Simulation summary

When unstrained SnO (P4/nmm) is measured, the smallest direct gap is 2.27 eV. Within r2SCAN+rVV10, tetragonal tin monoxide (biaxially strained by +2.4% in the (001) plane, cell otherwise fixed) is found to have a computed direct band gap of 2.216 eV.
GaAl3P2As2 (Pm) (+0.8% axial strain in the [001] direction) was studied in LDA, where its me* equals 0.17 m0.
ZnAl2ZrN4 (Pm) (at 6 GPa) was studied in PBEsol (remark: doubtful), where its hole effective mass mh* harmonically averaged over directions equals 1.964 m0.
Within LDA, Mo3Si5C8 (P3m1) (biaxially strained by +1.5% in the (0001) plane, cell otherwise fixed) is found to have a computed band gap of 0.0 eV.
Within PBEsol, Cu2HgBr4 (I-42m) is found to have an elastic stiffness constant C44 of 6.70 GPa, a νH of 0.342, a longitudinal sound speed in the polycrystalline material of 2.176 km/s, a S-wave velocity of the polycrystalline material of 1.066 km/s and a Debye characteristic temperature from elastic data of 119.4 K.
Experimentally, Cu2PbGeS4 (P31) has a smallest direct gap of 1.78 eV (powder, diffuse reflectance). Within LAK, Cu2PbGeS4 (I-4) is found to have a computed direct band gap of 1.407 eV.
tetragonal pentatantalum trisilicide (biaxially strained by +2.4% in the (001) plane, cell otherwise fixed) was studied in PET-OMAD-S (machine-learned potential), where its elastic strain energy equals 26.60 meV/atom and its average in-plane stress (tensile positive) equals 10.78 GPa.
Zr4InAlC2 (P-6m2) was studied in PET-OMat-S (machine-learned potential), where its enthalpy of formation equals -0.7 eV per atom.